DFT results

We ran r²SCAN on cubic CaRu₄As₁₂ [Im-3, cubic] and found that its calculated band gap is 0.00 eV. We ran r²SCAN on tetragonal LiYF₄ [I4₁/a, tetragonal] and found that its bulk elastic modulus is 87 GPa. As measured, it has a bulk modulus of 81 GPa (Voigt average of ultrasonic elastic constants). When hexagonal Mg₄IrPdGe₂ [P-6m2, hexagonal] is calculated with r²SCAN, the volume-specific absorption cross-section σ_abs/V of a small sphere in H₂O (400–700 nm) is 16 μm²/μm³ and the volume-specific absorption cross-section σ_abs/V of a small sphere in H₂O (700–1350 nm) is 5.4 μm²/μm³. We ran r²SCAN on Ni2In-type MnCoSi [P6₃/mmc, hexagonal] and found that its average Bader volume of Mn is 10.0 Å3, its average Bader volume of Co is 12.3 Å3 and its average Bader volume of Si is 12.5 Å3. We ran r²SCAN on orthorhombic Hf₂TiNiRh₂Al₃ [Amm2, orthorhombic] and found that its Ni–Al nearest-neighbor distance is 2.42 Å, its Rh–Al nearest-neighbor distance is 2.66 Å, its Ti–Rh nearest-neighbor distance is 2.67 Å and its Hf–Rh nearest-neighbor distance is 2.73 Å. When CaMg(TeO3)2 [C2/c] is calculated with r²SCAN, the Vzz(Ca) is 4.70 ×10²¹ V/m², the asymmetry parameter of the electric field gradient at Ca is 0.31, the modulus of the calcium nuclear quadrupole coupling e²Qq/h is 4.64 MHz, the highest nuclear quadrupole resonance frequency of calcium is 0.983 MHz, the Vzz(Mg) is 1.76 ×10²¹ V/m² and the asymmetry parameter of the electric field gradient at Mg is 0.44. We ran r²SCAN on orthorhombic Ti₂AuIn [Pmmm, orthorhombic] and found that its net magnetic moment μ is 0.00 μB per atom. We ran r²SCAN on orthorhombic HfPd₃Pt₄ [Immm, orthorhombic] and found that its R(450 nm) is 55 %, its R(550 nm) is 65 %, its R(633 nm) is 64 % and its R(650 nm) is 64 %. When hexagonal V₄AlC₂P [P-6m2, hexagonal] is calculated with r²SCAN, the average Bader volume of V is 9.3 Å3, the average Bader volume of Al is 17.3 Å3, the average Bader volume of C is 10.8 Å3 and the average Bader volume of P is 15.8 Å3. When tetragonal Sr₂H₂Po [I4/mmm, tetragonal] is calculated with r²SCAN, the electron eff. mass (ab plane) is 0.45 m_e and the conduction-band effective mass along c is 0.28 m_e. When monoclinic Ba₂Pd₂Zn₃ [C2/m, monoclinic] is calculated with r²SCAN, the shear modulus G is 22.8 GPa, the modulus of elasticity in tension is 60.0 GPa, the ν is 0.31, the volumetric mass density is 6.87 g/cc, the bulk modulus −V(∂P/∂V) is 52.9 GPa and the Ranganathan–Ostoja-Starzewski anisotropy index is 1.2. When orthorhombic EuAg₂SiSe₄ [I222, orthorhombic] is calculated with r2SCAN+U, the average spin moment per Eu atom including induced moments is 6.99 μ_B. We ran r2SCAN+rVV10 on monoclinic DyPaSe₄ [C2/m, monoclinic] and found that its average volume per atom is 30.0 Å³/atom. We ran r2SCAN + SOC on monoclinic C₁₂H₂₀N₂O [P2₁, monoclinic] and found that its r2SCAN band gap with spin-orbit coupling is 3.43 eV. We ran r²SCAN on tetragonal Hf₃P [P4₂/n, tetragonal] and found that its Vzz(P) is 0.98 ×10²¹ V/m² and its asymmetry parameter of the electric field gradient at P is 0.87. When monoclinic C₁₀H₄Br₂N₄S₄ [P2₁/c, monoclinic] is calculated with r2SCAN+rVV10, the electron DOS effective mass is 2.8 m_e, the effective density of states for electrons at T = 300 K is 1.2e+20 per cm³, the energy separation to the next conduction band is 0.35 eV, the hole effective mass is 1.4 m_e, the density of states effective mass of holes is 2.5 m_e and the effective density of states at the valence band edge at 300 K is 9.7e+19 per cm³.